First-principles data

Task: estimate the revPBE result for hexagonal cesium platinide in P6_3/mmc, no. 194.
Answer: theoretical smallest direct gap 1.909 eV

Task: estimate the PBE0@PBE result for monoclinic HfPtS4 in P2/m, no. 10 (-3.6% biaxial strain in (100), no Poisson relaxation).
Answer: theoretical smallest direct gap 2.261 eV

Task: estimate the HSE06@PBE result for orthorhombic lead(II) oxide in Pmn2_1, no. 31.
Answer: theoretical smallest direct gap 2.673 eV
When PbO (P4/nmm) is measured, the smallest direct gap is 2.84 eV (300 K, optical absorption).

Task: estimate the HSEsol result for monoclinic GaAlO3 ([100] axis strained by +1.6%, remaining dimensions unchanged).
Answer: theoretical smallest direct gap 5.200 eV
In the lab, GaAlO3 (alloy, R-3c) shows a band gap of 6.45 eV (film, XPS energy-loss onset).

Task: estimate the PBE0@PBE result for monoclinic SiCO4 in P2_1, no. 4.
Answer: theoretical smallest direct gap 9.464 eV

Task: estimate the TPSS result for TiSiO4 in Pmma (+1.5% biaxial strain in the (001) plane).
Answer: theoretical smallest direct gap 3.438 eV

Q: What does PBE+D3(BJ) give for rhombohedral Mg3Zn2O5 in R-3m, no. 166?
A: The theoretical smallest direct gap is 2.273 eV.

Task: estimate the B3LYP result for hexagonal boron nitride (ε_[11-20] = -1.2%, uniaxial).
Answer: theoretical smallest direct gap 5.256 eV
In experiments on BN (hexagonal (layered), P63/mmc), the smallest direct gap is 6.42 eV (film, 300 K, photocurrent excitation spectroscopy).